Computed values

ScB3N4 (space group No. 215); r2SCAN; cell volume per atom 7.8 A^3/atom
Li2IrMg (space group No. 123); PBEsol; cell volume per atom 14.7 A^3/atom
ZnHg3Mg2S6 (space group No. 156), at 0.5 GPa; MACE-MPA-0+D3(BJ) (machine-learned potential); cell volume per atom 23.5 A^3/atom
PtHf2Te6 (space group No. 148); r²SCAN+D3(BJ); cell volume per atom 30.0 A^3/atom
SnCsSbBr6 (space group No. 149); r2SCAN; cell volume per atom 43.6 A^3/atom
TiSrH4 (space group No. 166); vdW-DF3-opt2; cell volume per atom 10.5 A^3/atom
ZnHg3Se4 (space group No. 38); HSE06; cell volume per atom 27.8 A^3/atom
ZrHfSbAs (space group No. 186); r2SCAN; cell volume per atom 22.0 A^3/atom
Sn8Bi2AsP3 (space group Pm); MACE-MPA-0 (machine-learned potential) (remark: doubtful: it relaxed to a cell whose proportions differ from the given one's by over 8%); cell volume per atom 26.5 A^3/atom
Nb7Ni (space group R-3m), -1% uniaxial strain along [11-20]; PBEsol; cell volume per atom 16.6 A^3/atom
GeSi4 (space group No. 119); LDA; cell volume per atom 20.0 A^3/atom
NiCoFe2 (space group No. 123), -1.5% biaxial strain in the (110) plane; MACE-MPA-0 (machine-learned potential); cell volume per atom 11.5 A^3/atom
SnCdBeO4 (space group No. 113); MACE-MPA-0 (machine-learned potential); cell volume per atom 13.2 A^3/atom
Al2Ga2BAs5 (space group No. 8), Cm order with 53% unlike pairs; MACE-MPA-0+D3(BJ) (machine-learned potential); cell volume per atom 20.9 A^3/atom
VCo3 (space group Pm-3m), +2% biaxial strain in the (111) plane; SOGGA; cell volume per atom 10.6 A^3/atom; vs measured: unstrained VCo3 (P6/mmm): volume 11.21 Å³/atom (diffraction)
GaZn2Lu (space group No. 63); PET-OMat-S (machine-learned potential); cell volume per atom 17.9 A^3/atom